Calculated properties

formula & space group & functional & electronic contribution to the dielectric constant from r2SCAN & measured \\
\hline
aluminum monotelluride & P6$_{3}$/mmc & r2SCAN & 7.07 & - \\
KAgHgGeS4 & I-4 & r2SCAN & 6.46 & - \\
Mg22Ti6O27 & P2/m & r2SCAN & 4.26 & - \\
Zn2Be2Se3S & Pmn21 & r2SCAN & 5.78 & - \\
AlCu$_{2}$BTe$_{4}$ & I-4 & r2SCAN & 9.87 & - \\
zircon-type hafnium orthosilicate & - & r2SCAN & 3.71 & HfSiO4 (phase not stated): electronic permittivity = 3.8 \\
CuLuSrS$_{3}$ & Cmcm & r2SCAN & 6.05 & - \\
Li2Ba2Mg2Al2GeSiN8 & C2 & r2SCAN & 4.92 & - \\
HfNaKGeO$_{5}$ & P2$_{1}$ & r2SCAN & 3.24 & - \\
CaTeO4 & P2/c & r2SCAN & 3.52 & - \\
chalcopyrite Ga$_{2}$AsP & I-42d & r2SCAN & 10.35 & - \\
geikielite (magnesium metatitanate) & - & r2SCAN & 4.38 & - \\
Ag2CdGeSeS3 & Pc & r2SCAN & 6.69 & - \\
K2HfGeO5 & Cmcm & r2SCAN & 3.30 & - \\
In$_{3}$CuP$_{2}$S$_{2}$ & P-4m2 & r2SCAN & 9.94 & - \\
ScInAl2O6 & P21/m & r2SCAN & 4.04 & - \\
Al$_{2}$MgCaLi$_{2}$N$_{4}$ & P2$_{1}$ & r2SCAN & 4.68 & - \\
CdCeF$_{6}$ & R-3 & r2SCAN & 2.28 & - \\
Ga$_{5}$O$_{6}$N & C2/m & r2SCAN & 4.00 & - \\
MoLu$_{2}$O$_{6}$ & C2/c & r2SCAN & 4.58 & - \\
GaZn$_{2}$HgAsSe$_{3}$ & Pmm2 & r2SCAN & 8.80 & - \\
α-PbO2-type GeO2 & Pbcn & r2SCAN & 4.11 & GeO2 (P42/mnm): electronic permittivity = 4.4 (along c) \\
W$_{3}$V$_{2}$O$_{14}$ & Pmmn & r2SCAN & 5.71 & - \\
InHgYS$_{4}$ & Imma & r2SCAN & 7.35 & - \\